First-principles data

Os2TiAl (P4/mmm), (212) surface
functional: r2SCAN
work function: 4.49 eV

tetragonal HgAl₂SiAs₄ (I4̄2m), temperature: 300, grain: 50
functional: HSE06
lattice thermal conductivity in its best direction at 300 K by the Boltzmann equation in HSE06: 9.03 W/(m K)
mean lattice thermal conductivity with one isotope of each element at 300 K by the Boltzmann equation in HSE06: 8.74 W/(m K)
share of the heat-carrying phonons' scattering that is by four-phonon collisions at 300 K by the Boltzmann equation in HSE06: 17.3 %
free path beyond which half of the heat is carried at 300 K by the Boltzmann equation in HSE06: 115.1 nm
lattice thermal conductivity along a at 300 K by the Boltzmann equation in HSE06: 9.03 W/(m K)
lattice thermal conductivity along b at 300 K by the Boltzmann equation in HSE06: 9.03 W/(m K)

monoclinic CuCdZnAlTe₄ (Pc)
functional: an optimally tuned hybrid with spin-orbit coupling
computed band gap: 2.16 eV

monoclinic bismuth dioxide (BiO₂) (C2/c)
functional: r2SCAN
volume: 14.3 Å³/atom
experimental value: volume 13.98 Å³/atom (diffraction)

orthorhombic barium orthotitanate (Ba₂TiO₄) (Fmm2)
functional: r2SCAN
hydrostatic piezoelectric coefficient: 28.3 pC/N
least principal strain coefficient in a field along the polar axis: -16.0 pC/N
largest piezoelectric shear coefficient: 120.7 pC/N
largest coupling of a shear thickness vibration: 43.4 %

TaGeAs (P4/nmm)
functional: r2SCAN, with independent particles
film's extinction coefficient k at 365 nm: 2.68
film's refractive index n at 365 nm: 4.05

pyrite-type magnesium ditelluride, temperature: 600, bands: hse06, carriers: holes, doping: 19
functional: AMSET without the carriers' screening of phonons (r2SCAN's bands fitted to HSE06's, with spin-orbit coupling)
Seebeck coefficient with 10¹⁹ holes per cm³ at 600 K by AMSET: 479 μV/K
peak power factor with holes at 600 K by AMSET: 30.1 μW/(cm K²)
peak power factor with holes at 600 K by AMSET along the best axis: 30.1 μW/(cm K²)
ratio of the best axis's peak power factor with holes at 600 K by AMSET to the worst axis's at that doping: 1.0
peak figure of merit with holes at 600 K for an assumed lattice: 1.11

orthorhombic LuBiCl₆ (Amm2)
functional: r2SCAN
volume: 25.3 Å³/atom

rhombohedral MnZnAl₂Sb₂Te₂ (R3m), wavelength: 248
functional: HSE06 with independent particles, at long wavelengths
long-wave refractive index by independent particles on HSE06's bands: 2.83
long-wave birefringence by independent particles on HSE06's bands: 0.031

orthorhombic germanium selenide (GeSe) (Pmc2₁), nonmagnetic calculation
functional: optB86b-vdW
density: 5.25 g/cm³
states at Fermi level: 0.007 per eV per atom
experimental value: GeSe (orthorhombic, Pnma): density 5.52 g/cm³

CdBe5Se6 (P-4m2), (116) surface
functional: r2SCAN
ionization energy: 6.08 eV

TiPd3 (I4/mmm)
functional: PBEsol
bulk modulus: 203 GPa

orthorhombic CuHgTeI (Pmma), gap: HSE06, wavelength: 589, thickness: 30
functional: an independent-particle absorption spectrum with spin-orbit coupling (r2SCAN, with HSE06's shift)
computed height of the onset of absorption above the band gap with spin-orbit coupling: 0.08 eV
refractive index at 589 nm with spin-orbit coupling: 3.31
birefringence at 589 nm with spin-orbit coupling: 0.818

tetragonal ordered AgIn₀.₅Al₀.₅Te₂ (I4̄)
functional: revTPSS
formation energy: -0.22 eV/atom

Zn2BiSb3 (P21/c), (100) surface
functional: r2SCAN
surface energy: 0.28 J/m2

tetragonal RbB₂AsO₆ (I4̄2d)
functional: r2SCAN
lattice thermal conductivity along a at 300 K by the Boltzmann equation in r2SCAN: 1.91 W/(m K)
lattice thermal conductivity along b at 300 K by the Boltzmann equation in r2SCAN: 1.91 W/(m K)
lattice thermal conductivity along c at 300 K by the Boltzmann equation in r2SCAN: 1.63 W/(m K)
free path beyond which half of the heat is carried at 300 K by the Boltzmann equation in r2SCAN: 47.1 nm
mean lattice thermal conductivity with one isotope of each element at 300 K by the Boltzmann equation in r2SCAN: 1.82 W/(m K)
share of the heat-carrying phonons' scattering that is by four-phonon collisions at 300 K by the Boltzmann equation in r2SCAN: 17.8 %

Tl2In2Ga2Te9 (P-4), temperature: 600, bands: hse06, carriers: electrons, doping: 19
functional: AMSET without the carriers' screening of phonons (r2SCAN's bands fitted to HSE06's, with spin-orbit coupling)
Seebeck coefficient with 10¹⁹ electrons per cm³ at 600 K by AMSET: -303 μV/K
peak power factor with electrons at 600 K by AMSET: 8.3 μW/(cm K²)
peak power factor with electrons at 600 K by AMSET along the best axis: 9.0 μW/(cm K²)
ratio of the best axis's peak power factor with electrons at 600 K by AMSET to the worst axis's at that doping: 1.3
peak figure of merit with electrons at 600 K for an assumed lattice: 0.38

monoclinic CaGdTiMoO₆ (P2₁)
functional: r2SCAN+U
shear modulus: 76 GPa
Young's modulus: 195 GPa

tetragonal Ca₄SnTe₅ (P4/nmm)
functional: HSE06
computed band gap: 0.92 eV

rhombohedral MgSi₂P₂Cl₂ (R3̄m)
functional: HSE06
computed least direct gap: 2.70 eV

tetragonal Sc₄TiN₅ (I4/m)
functional: PBEsol
volume: 10.7 Å³/atom

Nb5P3 (I4/mcm)
functional: PBEsol
density: 7.75 g/cm³
energy above competing phases: 101 meV/atom
states at Fermi level: 0.57 per eV per atom

rhombohedral Lu₂SbSe (R3̄m)
functional: r2SCAN+rVV10
volume: 24.6 Å³/atom

FeAlO2(OH)2 (Pmn21), (120) surface
functional: r2SCAN+rVV10
surface energy: 1.16 J/m2